Q: What does DFT (r2SCAN) give for Sc3Ir2NiSn3 (P31m)?
A: The a is 7.494 Å and the cell parameter along the c axis is 3.354 Å.

Task: estimate the HISS result for a neutral sulfur vacancy defect in a sheet of RuS (supercell of 36 atoms).
Answer: D(E) averaged from about 0.4 eV below to about 0.4 eV above E<sub>F</sub> 0.215 states/eV per atom

Task: estimate the r2SCAN+rVV10 result for CaScB4 (P6/mmm).
Answer: D(E) averaged from about 0.4 eV below to about 0.4 eV above E<sub>F</sub> 0.217 states/eV per atom

Q: What does DFT (PBEsol) give for a neutral Al interstitial in Ga6AlAs4Sb3 (P1) (28-atom cell, from the pure elements) (remark: doubtful)?
A: The defect formation enthalpy ΔH<sub>f</sub> is 2.2 eV.

Task: estimate the hybrid DFT (HSE06) result for ordered Pb<sub>3</sub>SnSe<sub>3.5</sub>Te<sub>0.5</sub> (Pm, #6).
Answer: calculated widest DOS gap near the Fermi level E<sub>F</sub> 0.655 eV and calculated electronic gap between occupied and empty levels 0.655 eV

Q: What does PET-OMat-S (machine-learned potential) give for a neutral aluminum-on-copper antisite defect in TiCuAl<sub>4</sub> (I4/mmm, #139) (24-atom host supercell, chemical potentials taken from the elemental phases)?
A: The defect formation enthalpy ΔH<sub>f</sub> is -0.5 eV.

Q: What does DFT (r2SCAN) give for copper at the platinum position (next to 2 Mo, 6 Ni and 4 Pt) in MoPt<sub>6</sub>Ni<sub>5</sub> (Cmmm, #65) (1/18 substitution)?
A: The D(E) averaged from about 0.4 eV below to about 0.4 eV above E<sub>F</sub> is 0.915 states/eV per atom, the spin polarization near E<sub>F</sub> is -39.60 % and the largest local magnetic moment (spin contribution) is 0.887 μ_B.

Task: estimate the DFT (PBEsol) result for the (001) face of Pt<sub>8</sub>PdAl<sub>2</sub> (C2/m, #12) (5.9 Å thick film).
Answer: work function φ 5.0 eV

Q: What does hybrid DFT (HSE06) give for hafnium at the scandium position (site 1 of 4) in ordered Sc<sub>0.5</sub>In<sub>0.375</sub>Al<sub>0.125</sub>N (R3m, #160) (25% Hf-doped)?
A: The calculated electronic gap between occupied and empty levels is 0.000 eV.

Task: estimate the hybrid DFT (HSE06) result for Pb4SnS4Se (C2/m).
Answer: calculated widest DOS gap near the Fermi level E<sub>F</sub> 0.575 eV and calculated electronic gap between occupied and empty levels 0.575 eV

Q: What does rev-vdW-DF2 give for tin at the palladium position in PdAl (P2<sub>1</sub>3, #198) (1/32 substitution)?
A: The D(E) averaged from about 0.4 eV below to about 0.4 eV above E<sub>F</sub> is 0.171 states/eV per atom.

Task: estimate the vdW-DF-cx result for the (11-20) surface of RbMnVBr6 (P312) (6.7 Å film) (remark: doubtful: it includes the strain energy of another functional's geometry).
Answer: E<sub>surf</sub> 0.2 J m-2

Q: What does LDA+U give for CoTeI (C2/m) (remark: doubtful: the gap is so narrow that the bands may be crossed or inverted)?
A: The calculated bandgap is 0.1 eV.

Task: estimate the hybrid DFT (HSE06) result for the (100) face of LaPtAuSi<sub>2</sub> (P4/nmm, #129) (6.5 Å thick film).
Answer: calculated bandgap 0.0 eV

Task: estimate the hybrid DFT (HSE06) result for lead at the gallium position (next to 3 As and 1 P) in Ga<sub>2</sub>AlPAs<sub>2</sub> (C2, #5) (1/12 substitution) (remark: doubtful: it includes the strain energy of another functional's geometry).
Answer: substitution energy 2.4 eV

Q: What does PET-OMat-S (machine-learned potential) give for the (110) face of TiTaMo<sub>2</sub> (P4mm, #99) (6.7 Å thick film)?
A: The E<sub>surf</sub> is 2.4 J m-2.

Task: estimate the PBEsol+SOC result for carbon at the oxygen position (4-fold site) in Zr<sub>3</sub>GeO<sub>8</sub> (I-42m, #121) (1/16 substitution).
Answer: net spin magnetization integrated over the cell 2 μ_B, largest local magnetic moment (spin contribution) 0.723 μ_B and largest absolute orbital contribution to an atom's magnetic moment 0.001 μ_B

Q: What does HSEsol give for arsenic at the nitrogen position (next to 2 Ga and 2 In) in ordered In<sub>0.25</sub>Ga<sub>0.75</sub>N (P-4m2, #115) (1/16 substitution)?
A: The calculated widest DOS gap near the Fermi level E<sub>F</sub> is 0.706 eV and the calculated electronic gap between occupied and empty levels is 0.706 eV.
In the lab, In0.25Ga0.75N (alloy, P63mc) shows a band gap of 2.55 eV (film, 105 nm, 295 K, optical transmission).

Task: estimate the DFT (PBEsol) result for a neutral mercury-on-zirconium antisite defect in ZrHgS<sub>2</sub> (R-3m, #166) (28-atom host supercell, chemical potentials taken from the elemental phases) (remark: doubtful).
Answer: defect formation enthalpy ΔH<sub>f</sub> 4.6 eV

Q: What does SG4 give for a (001) film of SrNi2Ga2 (about 9 Å thick (on the ordered crystal's own axes), with Pt for the outermost Ni)?
A: The calculated bandgap is 0.0 eV.

Q: What does DFT (PBEsol) give for Ga<sub>2</sub>AlN<sub>2</sub>As (Imm2, #44)?
A: The D(E) averaged from about 0.4 eV below to about 0.4 eV above E<sub>F</sub> is 0.115 states/eV per atom.

Q: What does DFT (r2SCAN) give for lead at the indium position in SrAu<sub>2</sub>In (R-3m, #166) (1/8 substitution)?
A: The substitution energy is 0.5 eV.

Q: What does rVV10 give for a neutral Sn interstitial in Pb3SnS4 (Pm) (32-atom cell)?
A: The maximum atomic displacement in the host lattice is 0.521 Å.

Q: What does hybrid DFT (HSE06) give for strontium at the barium position in BaTeS<sub>3</sub> (Pnma, #62) (25% Sr-doped)?
A: The calculated widest DOS gap near the Fermi level E<sub>F</sub> is 2.701 eV and the calculated electronic gap between occupied and empty levels is 2.701 eV.

Task: estimate the HISS result for FeRuCoNi (Fmmm, #69).
Answer: calculated bandgap 0.0 eV

Q: What does vdW-DF2 give for VCl<sub>3</sub> (R-3, #148)?
A: The D(E) averaged from about 0.2 eV below to about 0.2 eV above E<sub>F</sub> is 0.951 states/eV per atom, the spin polarization near E<sub>F</sub> is 100 % and the largest local magnetic moment (spin contribution) is 1.880 μ_B.

Task: estimate the PBEsol+DMFT result for Pb substituting for Ga (12-fold site) in Sc3PdGa5 (P-62m) (20% Pb).
Answer: highest long-lived on-site d-electron moment in the paramagnetic (PM) phase 0.011 μ_B and instantaneous d-shell moment (maximum over sites) 0.741 μ_B

Task: estimate the DFT (PBEsol) result for Hf<sub>2</sub>FePtSb<sub>2</sub> (I-42d, #122).
Answer: C<sub>44</sub> 74.13 GPa, ν<sub>H</sub> 0.293, longitudinal acoustic velocity (polycrystalline average) 4.580 km s⁻¹, polycrystalline transverse sound velocity 2.477 km s⁻¹ and Debye temperature Θ<sub>D</sub> from the average sound velocity 305.6 K

Task: estimate the hybrid DFT (HSE06) result for the (110) surface of cubic Rb3Bi (Fm-3m) (6.3 Å film).
Answer: conduction band minimum below the vacuum level 1.9 eV

Q: What does DFT (r2SCAN) give for a neutral bismuth vacancy defect in Hf<sub>3</sub>B<sub>2</sub>Bi (P6<sub>3</sub>/mmc, #194) (supercell of 36 atoms)?
A: The D(E) averaged from about 0.4 eV below to about 0.4 eV above E<sub>F</sub> is 0.354 states/eV per atom.

Q: What does hybrid DFT (HSE06) give for the (010) face of HgZn<sub>2</sub>Se<sub>3</sub> (Cc, #9) (6.2 Å thick film)?
A: The ⟨d<sub>NN</sub>⟩ is 2.439 Å, the film thickness measured between the outermost atomic centers is 4.317 Å and the minimum distance between any two atoms is 2.393 Å.

Task: estimate the TM result for a (100) slab of tetragonal ErFe2B2 (erbium iron boride) (I4/mmm) (3.6-Å-thick slab).
Answer: D(E) averaged from about 0.2 eV below to about 0.2 eV above E<sub>F</sub> 1.675 states/eV per atom, spin polarization near E<sub>F</sub> -71.82 % and largest local magnetic moment (spin contribution) 2.616 μ_B